DFT results

Crystal; Space group; Case; Method; Average volume per atom [Å3/atom]; experiment
SSeTe₂Zn₄; #6; at p = 1.5 GPa; GGA-PBE; 24.7; -
NaLiNb2O6; R3; -; SevenNet-0 (machine-learned potential); 12.0; -
Cl₃CsNi; #194; +1.2% [0001] uniaxial strain; r²SCAN; 26.9; unstrained Cl3CsNi (P63/mmc): volume = 25.93 Å³/atom (100 K, diffraction)
BaO₆PbTi₂; #38; -; GGA-PBEsol; 12.6; -
CaMgTe2; P3m1; +2.4% biaxial strain in the (0001) plane; GGA-PBEsol; 38.6; -
Se₄SiSn; #164; -; PBE+D3(BJ); 23.2; -
NbZn₂; #227; -; SevenNet-l3i5 (machine-learned potential); 15.1; NbZn2 (P63/mmc): volume = 15.02 Å³/atom (diffraction)
C₃Nb₂Ta; #71; -0.75% [001] uniaxial strain; PET-OMat-S (machine-learned potential); 11.3; -
HgS; P63mc; -; PET-OMat-S (machine-learned potential); 27.0; HgS (F-43m): volume = 25.05 Å³/atom (diffraction)
Cd₃SeTe₂; #164; at p = 1 GPa; GGA-PBE; 26.5; -
stishovite (O₂Si); #136; at p = 5 GPa; PET-OMat-S (machine-learned potential); 7.9; O2Si (P42/mnm) at ambient pressure: volume = 7.79 Å³/atom (diffraction)
In₃O₆Sc; #146; +2% [11-20] uniaxial strain; MACE-MPA-0 (machine-learned potential); 13.0; -
HgLaTe₂; #166; -; SevenNet-0 (machine-learned potential); 38.3; -
NbWMo2Se8; P3m1; -2% biaxial strain in the (0001) plane; PBE+D3(BJ); 19.5; -
HfO₈Zr₃; #166; -; GGA-PBE; 11.1; -
L12 InNi₃; -; -; rSCAN; 12.6; -
HfN₅Nb₂WZr; #44; -; GGA-PBE; 11.2; -
PtS₄Zr; #10; (100) biaxial strain, ε = -3%; PBE+D3(BJ); 18.9; -
CdNiPd₂; #25; -; SevenNet-0 (machine-learned potential); 15.3; -
LiIn3; Pm-3m; -; r²SCAN; 23.0; -
SeSn₂Te; #166; -; GGA-PBE; 30.1; -
AuCuTe; #63; -; PET-OMat-S (machine-learned potential); 23.5; -
ScInSi2O7; C2; -; MACE-MPA-0 (machine-learned potential); 12.2; -
AlAsPTl; #156; -; TPSS; 25.5; -